According to r²SCAN, Ni$_{2}$V$_{4}$O$_{9}$ (P$\bar{3}$c1) has a net spin moment of 0.13 μB/atom.
At the a learned potential, on slabs that it relaxed and DFT didn't level, ScTiSn (P4/nmm) shows a Wulff-averaged surface energy from slabs optimized by a machine learning interatomic potential without DFT relaxation of 1.39 J/m², an area fraction of the dominant facet family in the Wulff shape (MLIP-relaxed slabs, no DFT relaxation) of 42 %, an equilibrium crystal shape (ECS) flatness (slabs relaxed by ML potential, not DFT) of 1.495, an elongation of the Wulff polyhedron based on surface slabs relaxed by a machine-learned force field instead of DFT of 1 and a sphericity of the equilibrium crystal shape from slabs relaxed with a machine-learning potential rather than DFT of 0.89.
According to vdW-DF3-opt2, HfTe$_{2}$ (hafnium ditelluride) (P$\bar{3}$m1) has a cell volume per atom of 29.6 A^3/atom.
According to a hydrogen-like model (on r2SCAN+rVV10's band mass), Cl$_{\mathrm{Se}}$ in HfSe$_{2}$ (hafnium diselenide) (P$\bar{3}$m1) (remark: a hydrogen-like estimate) has a HSE06 donor ionization energy of 0.01 eV and a deepest defect level from the nearest band edge (HSE06) of 0.01 eV.
At the r2SCAN+rVV10 level, AgZnGaTe$_{3}$ (Cm) shows an area fraction of the dominant facet family in the Wulff shape of 38 %.
According to r²SCAN, CaZr$_{4}$N$_{5}$ (I4/m) has a cell volume per atom of 12.3 A^3/atom.
According to r²SCAN, the (10-11) surface of Zr2O (P312) has a specific surface energy of 1.95 J/m².
According to r²SCAN, O$_{\mathrm{i}}$ in Zr$_{3}$PbO (Cmcm) has a binding energy of a single interstitial O atom of 4.53 eV, a ΔV$_{rel}$(O_i) of 6.2 Å³ and an O-induced change in net cell magnetic moment (one atom added) of 0.00 μ_B.
According to G0W0@r2SCAN (with r2SCAN's spin-orbit coupling added), ZnTe (zinc telluride) (P6$_{4}$22) has a calculated E$_{g}$^dir (G0W0+SOC) of 1.44 eV and a calculated G₀W₀+SOC gap difference E$_{g}$(direct) − E$_{g}$(fundamental) of 0.02 eV.
At the the study of doping limits (r2SCAN, against HSE06's band edges) level, schafarzikite-type zinc antimonite shows an n-type pinning energy below the CBM of 0.39 eV and a p-type Fermi level limit above E$_{v}$ of 1.37 eV.
At the DD-RSH-CAM with spin-orbit coupling level, Cs$_{6}$MgTe$_{4}$ (P6$_{3}$mc) shows a calculated band-gap energy of 3.26 eV.
At the r2SCAN+U+rVV10 level, LiMnI$_{3}$ (C2/m) shows a heat of formation of -1.00 eV/atom.
According to r2SCANh, In8Ga16Al7SbO48 (C2) (no spin) has a calculated band-gap energy of 1.80 eV.
According to r²SCAN, Zr$_{4}$MnBi$_{2}$ (I4/mcm) has a bulk elastic modulus of 77 GPa.
At the r2SCAN+rVV10 level, Sr$_{3}$MgSi$_{2}$O$_{8}$ (tristrontium magnesium disilicate) (C2/c) shows a cell volume per atom of 12.6 A^3/atom. Experimentally, Sr3MgSi2O8 (P21/c) has a volume of 12.78 Å³/atom (diffraction).
At the r2SCAN+rVV10 level, Rb3TlAu6Se5 (P-62c) shows a rigidity modulus of 7 GPa and a Young modulus of 19 GPa.
According to r²SCAN, TiW$_{7}$ (Im$\bar{3}$m) has a mass density of 17.51 g/cc, a signed distance to the hull of all other phases (positive above) of 7 meV/atom, a cohesive energy per atom of 7.62 eV/atom and a total density of states (TDOS) at E$_{F}$ of 0.31 per eV per atom.
At the r2SCAN, harmonic level, Ti35W (P-6m2) shows a lowest Γ-point optical phonon frequency (r2SCAN, negative if imaginary) of -59 cm⁻¹, a largest vibrational wavenumber at the Brillouin-zone centre (r2SCAN, LO shift omitted) of 294 cm⁻¹, a r2SCAN frequency of the softest cell-doubling mode (imaginary shown as negative) of -47 cm⁻¹, a wavenumber of the largest imaginary mode at the r²SCAN level (written as negative, 0 if absent) of -59 cm⁻¹ and a highest frequency in the r²SCAN phonon dispersion of 294 cm⁻¹.
According to HSE06, as a correction to r2SCAN+rVV10, the (31-1) surface of Ca2Ge3O8 (C2/m) has an ionisation energy calculated with HSE06 of 7.94 eV and an EA (HSE06) of 2.82 eV.
According to r2SCAN+rVV10, Sc5Ge2 (C2/c) has a bulk elastic modulus of 77 GPa.
According to r2SCAN+rVV10, the (001) surface plane of HfGe$_{2}$F$_{8}$ (C2/m) has a specific surface energy of 0.12 J/m².
At the r²SCAN level, Sr$_{2}$Pd (Pnma) shows a mass density of 4.77 g/cc, a signed distance to the hull of all other phases (positive above) of 51 meV/atom, a cohesive energy per atom of 2.97 eV/atom and a total density of states (TDOS) at E$_{F}$ of 0.37 per eV per atom.
At the r²SCAN level, Ti$_{3}$PdO (I4/mcm) shows a particle elongation (Gibbs–Wulff construction) of 1.08, a flatness of the equilibrium crystal shape of 1, an area fraction of the dominant facet family in the Wulff shape of 32.2 %, an average surface energy γ$_{avg}$ of the Wulff particle of 2.02 J/m², an E$_{f}$ of a 5 nm nanoparticle of -1.197 eV/atom and an equilibrium crystal shape (ECS) sphericity Ψ of 0.98.
According to r2SCAN+rVV10, AgInTe$_{2}$ (silver indium telluride) (P$\bar{4}$m2) has a mass density of 5.94 g/cc, a signed distance to the hull of all other phases (positive above) of 10 meV/atom and a cohesive energy per atom of 3.02 eV/atom. Measurements on AgInTe2 (I-42d) find a cohesive energy of 2.68 eV per atom (heat of atomization). Measurements on AgInTe2 (chalcopyrite, I-42d) find a density of 6.12 g/cm³ (X-ray).
According to a search for surface states (r2SCAN), Ag2ZnSiSe4 (I-4) (remark: a learned potential puts a cut that couldn't be used 0.12 J/m² lower) has a calculated extent of unoccupied surface states into the band gap of 0.00 eV and a calculated band gap narrowing due to occupied surface states of 0.00 eV.
At the r2SCAN+rVV10 level, Ca2OSe (P4/nmm) shows a cell volume per atom of 20.4 A^3/atom.
According to r2SCAN+rVV10, SrPtIn$_{6}$ (P$\bar{6}$m2) (remark: with most of the surface rearranged) has an average surface energy γ$_{avg}$ of the Wulff particle of 0.543 J/m², a flatness of the equilibrium crystal shape of 1, an equilibrium crystal shape (ECS) sphericity Ψ of 0.96 and an E$_{f}$ of a 5 nm nanoparticle of -0.165 eV/atom.
At the the study of a defect (r2SCAN+rVV10, against HSE06's band edges) level, Ni$_{\mathrm{i}}$ in Ag$_{2}$CdSnSe$_{2}$S$_{2}$ (C2) shows a defect formation energy for a midgap Fermi level, minimized over the allowed atomic chemical potentials of 1.93 eV and an interstitial E$_{f}$ at E$_{F}$ = E$_{g}$/2 (elemental chemical potential) of 0.90 eV.
At the r²SCAN level, the (001) surface plane of HfTi$_{3}$N (C2/m) shows an E$_{vac}$ − E$_{F}$ of 4.58 eV.
At the r2SCAN+U level, Fe$_{2}$O$_{2}$(TeO$_{3}$) (P2$_{1}$/c) shows a largest local moment of 3.95 μ_B, a net magnetization of 0.00 T and a ferromagnetic stabilization energy relative to the lowest competing magnetic order of -128 meV per magnetic atom.
According to HSE, Sr3Ga3SbSi2O14 (P321) has a calculated band-gap energy of 5.51 eV.
At the r²SCAN level, HfCrSi (Pnma) shows a particle elongation (Gibbs–Wulff construction) of 1.02, a flatness of the equilibrium crystal shape of 1.01, an area fraction of the dominant facet family in the Wulff shape of 27 %, an average surface energy γ$_{avg}$ of the Wulff particle of 2.15 J/m², an E$_{f}$ of a 5 nm nanoparticle of -0.330 eV/atom and an equilibrium crystal shape (ECS) sphericity Ψ of 0.95.